Simulation summary

monoclinic Sr4CuCoN4 in C2/m, (001) biaxial strain, ε = +0.5% / r2SCAN meta-GGA / volume 18.4 Å³ per atom
aluminum arsenide (AlAs), (110) biaxial strain, ε = -0.8% / CHGNet 0.3.0 (machine-learned potential) / volume 23.4 Å³ per atom; vs experiment: unstrained AlAs (F-43m): volume 22.67 Å³/atom (diffraction)
orthorhombic NiCu2Al5 in Pmm2 / GGA-PBE / volume 14.2 Å³ per atom
monoclinic silicon carbide (SiC) in Pm / WC / volume 10.5 Å³ per atom; vs experiment: SiC (R3m): volume 10.33 Å³/atom (diffraction)
mixed-valence perovskite CsAuI3 / r2SCAN meta-GGA / volume 42.9 Å³ per atom; vs experiment: volume 41.49 Å³/atom (297 K, diffraction)
Cr2SbTe in P-6m2, +1.2% biaxial strain in the (0001) plane / GGA-PBEsol / volume 20.4 Å³ per atom
orthorhombic ScWSiGe in Pmc21 / GGA-PBEsol / volume 15.9 Å³ per atom
rhombohedral ordered PbS0.2Te0.8 in R3m / GGA-PBE / volume 44.2 Å³ per atom
orthorhombic ordered Si0.5Ge0.5 in Imm2, (001) biaxial strain, ε = -2% / GGA-PBE / volume 21.4 Å³ per atom
orthorhombic SrPbAsI in Pmm2 / rev-vdW-DF2 / volume 47.3 Å³ per atom
theta-tantalum nitride, P = 3 GPa / PET-OMat-S (machine-learned potential) / volume 10.9 Å³ per atom; vs experiment: TaN (P-6m2) at ambient pressure: volume 10.78 Å³/atom (diffraction)
rhombohedral ordered ZnSn0.5Si0.25Ge0.25O3 in R3, P = 10 GPa / GGA-PBE / volume 10.0 Å³ per atom
tetragonal ScInAlN3 in I4mm / GGA-PBEsol / volume 10.9 Å³ per atom
cubic ordered Ta0.5Nb0.5Cr2 in F-43m, (001) biaxial strain, ε = +2% / SevenNet-l3i5 (machine-learned potential) / volume 14.2 Å³ per atom
monoclinic ordered Mg2Zr0.5Ti0.5O4 in C2/m / MACE-MPA-0+D3(BJ) (machine-learned potential) / volume 11.4 Å³ per atom
MgCdZn2Te4 in Cm / MACE-MPA-0 (machine-learned potential) / volume 32.8 Å³ per atom
monoclinic ordered Ga1.5Al0.5O3 in Cm, -1% uniaxial strain parallel to [001] / GGA-PBEsol / volume 10.2 Å³ per atom
trigonal AuAlTe2 in P3m1, (0001) biaxial strain, ε = -2.4% / optB88-vdW / volume 31.8 Å³ per atom
cubic PbFCl in F-43m / r2SCAN meta-GGA / volume 23.3 Å³ per atom; vs experiment: PbFCl (P4/nmm): volume 20.31 Å³/atom (diffraction)
Tl2LiInCl6 in P-3m1 / PET-OMat-S (machine-learned potential) / volume 28.9 Å³ per atom
L11 NiCu in R-3m / EAM (force field) / volume 11.3 Å³ per atom
trigonal ordered Ge0.125Si0.875C in P3m1, -1% uniaxial strain parallel to [0001] / r²SCAN+rVV10 / volume 10.4 Å³ per atom
monoclinic Hf2TiVO8 in Cm, (100) biaxial strain, ε = -1% / SevenNet-0 (machine-learned potential) / volume 13.3 Å³ per atom
trigonal CoAgCu in P3m1 / GGA-PBEsol (remark: not the ground state) / volume 13.0 Å³ per atom
Ca3Gd2In2Sb6 in Pbam / PBE+U / volume 30.3 Å³ per atom
monoclinic NbTiMo2Si8 in Pm / PET-OMAD-S (machine-learned potential) / volume 13.9 Å³ per atom
niobium indium carbide MAX phase in P63/mmc / r2SCAN meta-GGA / volume 15.8 Å³ per atom
Mo2SSe3 in P3m1 / optB86b-vdW / volume 19.8 Å³ per atom
Zn4ZrBi2As2 in P4/mmm / GGA-PBEsol / volume 22.4 Å³ per atom
monoclinic ordered GaP0.6As0.2Sb0.2 in Cm / GGA-PBEsol (remark: doubtful: it relaxed to a cell whose proportions differ from the given one's by over 8%) / volume 22.2 Å³ per atom
HfSiO4 in Cmmm / PET-OMat-S (machine-learned potential) / volume 10.3 Å³ per atom; vs experiment: HfSiO4 (I41/amd): volume 10.73 Å³/atom (diffraction)
rhombohedral PbRe2O6 in R-3m, -1.2% uniaxial strain parallel to [0001] / GGA-PBE / volume 13.4 Å³ per atom